| crystal | symmetry | case | functional | remark | calculated band gap [eV] | lab value |
|---|---|---|---|---|---|---|
| GeSi2 | I-4m2 | uniaxial strain ∥ [001]: -1% | GLLB-SC | - | 0.80 | - |
| h-boron nitride | - | (0001) plane strained biaxially by +1% | GW (G0W0@PBE) | - | 4.80 | unstrained BN (h-BN, P63/mmc): band gap 6.1 eV |
| GaAlN2 | R-3m | - | HSE06@PBE | - | 3.62 | - |
| cubic BZO | - | uniaxial strain ∥ [111]: +1% | GGA-PBE | - | 3.07 | unstrained BaZrO3 (Pm-3m): band gap 5.02 eV (powder, diffuse reflectance) |
| calcium chloride | P42/mnm | at 1.5 GPa | B3LYP | - | 7.23 | CaCl2 (Pnnm) at ambient pressure: band gap 10.5 eV (single crystal, XPS and quantum yield) |
| aluminum oxide | R3m | uniaxial ε_[11-20] = +1.5%, ε_⊥ = 0 | HSE06@PBE | - | 5.59 | unstrained Al2O3 (phase not stated): band gap 9.0 eV |
| InGaAlN3 | P21 | - | GW (G0W0@PBE) | - | 2.64 | - |
| MgCdZn4O6 | Cm | under +3.6% shear between [001] and [010] | r²SCAN | - | 1.23 | - |
| ZrSnSe4 | P-3m1 | - | vdW-DF-C09 | doubtful: the gap is so narrow that the bands may be crossed or inverted | 0.13 | - |
| TiSiO4 | Cmmm | - | GW (G0W0@PBEsol) | - | 2.85 | - |
| LaBiAl2O6 | P42/mcm | at 12 GPa | HSEsol | doubtful: the step to a band edge, which was taken from another method's bands, may not hold here | 4.31 | - |
| AgCu2Sn | F-43m | at 4 GPa | GGA-PBEsol | - | 0.00 | - |
| Sc4Os2InAl | Pmmm | - | LAK | - | 0.00 | - |
| Sc2InN3 | Immm | uniaxial strain ∥ [100]: -2.4% | AM05 | - | 0.96 | - |
| AlGe2TaO6 | Fm-3m | - | r²SCAN | - | 2.39 | - |
| In2PSb | P-4m2 | on the lattice of In2AsSb | PBE+D3 | - | 0.00 | - |